Calculated properties

B2 ScCu (in the ScPt lattice) was studied in r2SCAN, where its room-temperature resistivity equals 26 μΩ·cm. cubic ZrC (+1.12% shear, axes [110] and [001]) was studied in PBEsol, where its room-temperature resistivity equals 16 μΩ·cm. Experimentally, unstrained ZrC (Fm-3m) has a resistivity of 70 μΩ cm (298 K). D022 TaAl₃ [I4/mmm, #139] was studied in r2SCAN (remark: doubtful), where its room-temperature resistivity equals 23 μΩ·cm. Experiment gives it a resistivity of 141.9 μΩ cm. Within PBEsol, rock-salt ZrN [Fm-3m] (+0.5% uniaxial strain along [110]) is found to have a room-temperature resistivity of 11 μΩ·cm. In experiments on unstrained ZrN (NaCl type, Fm-3m), the resistivity is 13.6 μΩ cm (298 K). Lu [P6₃/mmc, #194] was studied in PBEsol, where its room-temperature resistivity equals 38 μΩ·cm. When it is measured, the resistivity is 60 μΩ cm (hcp, 298 K). Within PBEsol, α-Ti [P63/mmc] (-3.6% biaxial strain in the (0001) plane, other dimensions held) is found to have a room-temperature resistivity of 42 μΩ·cm. Measurements on unstrained Ti (P63/mmc) find a resistivity of 42 μΩ cm (bulk). CsCl-type YCu was studied in r2SCAN, where its room-temperature resistivity equals 18 μΩ·cm. vanadium niobium nitride (VNbN₂) [P6̄m2, #187] was studied in r2SCAN, where its room-temperature resistivity equals 22 μΩ·cm. Pd (at 5 gigapascals) was studied in PBEsol, where its room-temperature resistivity equals 7 μΩ·cm. When Pd (Fm-3m) at ambient pressure is measured, the resistivity is 10.8 μΩ cm (293 K). rock-salt YS [Fm3̄m, #225] was studied in PBEsol, where its room-temperature resistivity equals 20 μΩ·cm. C15 ZrMo₂ (at 5 gigapascals) was studied in r2SCAN, where its room-temperature resistivity equals 12 μΩ·cm. B2 ScRu was studied in r2SCAN, where its room-temperature resistivity equals 7 μΩ·cm. zirconium niobium carbide (ZrNbC₂) [Pmmn, #59] (superlattice, 2/2 stacking) was studied in PBEsol, where its room-temperature resistivity equals 23 μΩ·cm. Experimentally, Zr0.5Nb0.5C (alloy, Fm-3m) has a resistivity of 68 μΩ cm (before irradiation). Within PBEsol, TaTiGe₂Si₂ [F222, #22] (in the HfTiGe₂Si₂ lattice) is found to have a room-temperature resistivity of 20 μΩ·cm. PtRu3 [P-6m2] was studied in PBEsol, where its room-temperature resistivity equals 10 μΩ·cm. fluorite-type LaH₂ (under biaxial strain of +1% in the (001) plane, other dimensions fixed) was studied in PBEsol, where its room-temperature resistivity equals 17 μΩ·cm. Measurements on unstrained LaH2 (Fm-3m) find a resistivity of 30 μΩ cm (295 K). Within r2SCAN, nickel silicide (NiSi₂) [Fm3̄m, #225] (at 2 gigapascals) is found to have a room-temperature resistivity of 11 μΩ·cm. Experimentally, NiSi2 (Fm-3m) at ambient pressure has a resistivity of 50 μΩ cm (approximate). Cu (at 4.5 gigapascals) was studied in PBEsol, where its room-temperature resistivity equals 2 μΩ·cm. Experiment gives Cu (fcc, Fm-3m) at ambient pressure a resistivity of 1.7 μΩ cm (293 K). Within PBEsol, γ-MoC (at 10 gigapascals) is found to have a room-temperature resistivity of 7 μΩ·cm. Measurements on MoC (hexagonal) at ambient pressure find a resistivity of 50 μΩ cm. Within PBEsol, alpha′-Ag₃In [Pm3̄m, #221] (under biaxial strain of -1.5% in the (001) plane, other dimensions fixed) is found to have a room-temperature resistivity of 5 μΩ·cm. AuIn2 [Fm-3m] (+3% biaxial strain in the (111) plane, other dimensions held) was studied in r2SCAN, where its room-temperature resistivity equals 10 μΩ·cm. When unstrained AuIn2 (Fm-3m) is measured, the resistivity is 6.3 μΩ cm (273 K). Within PBEsol, L12 NbIr₃ is found to have a room-temperature resistivity of 8 μΩ·cm. titanium niobium carbide (TiNbC₂) [P4/mmm, #123] (superlattice, 1/1 stacking) was studied in r2SCAN, where its room-temperature resistivity equals 18 μΩ·cm. Within PBEsol, intermetallic Mg₂Zn [Fm3̄m, #225] is found to have a room-temperature resistivity of 5 μΩ·cm.